First-principles data

Task: estimate the PET-MAD-S 1.6 (machine-learned potential) result for I1 N2 Sc1 V2 (P-6m2).
Answer: enthalpy of formation -0.9 eV per atom

Q: What does PBEsol give for wurtzite lithium chloride?
A: The a-axis lattice constant is 3.882 Å, the unit-cell edge length c is 6.167 Å, the density is 1.749 g/cm³, the nearest-neighbor distance averaged over all atoms is 2.355 Å, the shortest Li–neighbor distance in the first coordination shell is 2.355 Å and the maximum first-shell bond length around lithium is 2.361 Å.
As measured, LiCl (Fm-3m) has a density of 2.068 g/cm³ (single crystal, 295 K). As measured, LiCl (P63mc) has a = 3.852, c = 6.118 Å (film, 223 K, powder X-ray diffraction).

Task: estimate the PBE+U result for Eu1 Nd2 S4 (I-42d).
Answer: enthalpy of formation -2.4 eV per atom

Q: What does PBE give for Cu2 Ga1 In1 O4 (P-3m1) (+2.4% biaxial strain in the (0001) plane)?
A: The a-axis lattice constant is 3.263 Å, the unit-cell edge length c is 11.50 Å, the density is 5.882 g/cm³, the nearest-neighbor distance averaged over all atoms is 1.925 Å, the shortest Ga–neighbor distance in the first coordination shell is 2.103 Å and the maximum first-shell bond length around gallium is 2.103 Å.